When zirconium tungsten carbide (ZrWC₂) (P6̄m2) is calculated with PBE, the mean density of states in a window of roughly ±0.2 eV centred on EF is 0.654 states/eV per atom and the Fermi velocity averaged over the Fermi surface is 3.028 10⁵ m/s.

When PbCsFBr₂ (P4/mmm) is calculated with LDA, the harmonic mean of the directional hole effective masses is 0.158 m_0.

When AuAl3 (Fm-3m) is calculated with r²SCAN, the calculated E_gap is 0.00 eV.

When tantalum titanium vanadium oxide (TaTiV₂O₈) (Cm) is calculated with PBE, the highest spin moment of any atom is 1.335 μ_B.

We ran PBE+D3 on CO2 (C2) and found that its calculated E_gap is 7.60 eV.

We ran PBE on α-cristobalite silica (-1% uniaxial strain along [110]) and found that its calculated smallest valence-to-conduction band gap at the same k-point is 5.525 eV. Experimentally, unstrained SiO2 (P42/mnm) has an optical gap of 8.75 eV (single crystal, 290 K, optical absorption threshold).

We ran PBEsol on Hf4CN2 (Cmme) and found that its mean density of states in a window of roughly ±0.4 eV centred on EF is 0.467 states/eV per atom.

When niobium molybdenum nitride (NbMoN₂) (R3̄m) is calculated with PET-MAD-S 1.6 (machine-learned potential) (remark: doubtful: it relaxed to a cell whose proportions differ from the given one's by over 8%), the volume is 10.4 Å3/atom.

When ReWS₂Se₂ (P6̄m2) is calculated with PBE+D3(BJ), the mean density of states in a window of roughly ±0.2 eV centred on EF is 0.427 states/eV per atom, the spin polarisation of the electronic states near the Fermi level is 11.93 % and the highest spin moment of any atom is 0.410 μ_B.

We ran PBEsol on m-hafnia and found that its harmonic mean of the directional hole effective masses is 2.397 m_0.

When an isolated sheet of Pt₂Sn₂S₄Te₃Se (+4.5% uniaxial strain along a shortest lattice vector) is calculated with MACE-MPA-0 (machine-learned potential), the energy relative to the unstrained structure is 13.78 meV atom⁻¹ and the in-plane uniaxial stress (+ tensile, − compressive) is 2.345 N/m.

When hafnium tungsten molybdenum nitride (HfW₂Mo₃N₆) (P3̄m1) (at 4 GPa) is calculated with PBEsol, the volume change is -1.074 %.

We ran PBE on gallium aluminum phosphide (Ga₂AlP₃) (I4̄m2) and found that its volume is 21.2 Å3/atom.

We ran PBE on cerium yttrium lutetium oxide (Ce₂YLuO₆) (P3m1) (remark: doubtful: it includes the strain energy of another functional's geometry) and found that its ΔHf is -3.31 eV atom⁻¹.

We ran r²SCAN on an isolated sheet of tungsten molybdenum telluride (WMoTe₄) (-1% uniaxial strain along a shortest lattice vector) and found that its N(EF) is 0.160 states/eV per atom, its energy relative to the unstrained structure is 0.952 meV atom⁻¹ and its in-plane uniaxial stress (+ tensile, − compressive) is -0.833 N/m.

When Ga₄Sb₃Bi (P4̄3m) (+2.4% biaxial strain in the (001) plane) is calculated with LDA, the calculated E_gap is 0.00 eV.

We ran PBEsol on LaYSiGeO₇ (P1) and found that its conduction-band effective mass is 0.50 m_0.

When MnCo3 (Pm-3m) is calculated with PBEsol, the volume is 10.1 Å3/atom.

When spinel zinc indate (-1% biaxial strain in the (001) plane) is calculated with HSE06@PBE, the calculated smallest valence-to-conduction band gap at the same k-point is 2.673 eV.

When magnesium zinc oxide (MgZnO₂) (P3m1) (+0.5% biaxial strain in the (0001) plane) is calculated with PBEsol, the energy relative to the unstrained structure is 0.313 meV atom⁻¹ and the average in-plane stress (σxx + σyy)/2 (tensile > 0) is 0.856 GPa.

When hafnium zirconium selenide (HfZrSe₄) (P3̄m1) is calculated with LDA, the ΔHf is -1.35 eV atom⁻¹.

We ran PW91 on an isolated sheet of antimony sulfide (+1% biaxial strain in its plane) and found that its calculated smallest valence-to-conduction band gap at the same k-point is 1.398 eV.

We ran r²SCAN on titanium tantalum niobium carbide (TiTa₃Nb₂C₃) (Cm) and found that its mean density of states in a window of roughly ±0.2 eV centred on EF is 0.351 states/eV per atom.

We ran r²SCAN on In₃P₂As (P3m1) and found that its volume is 26.6 Å3/atom.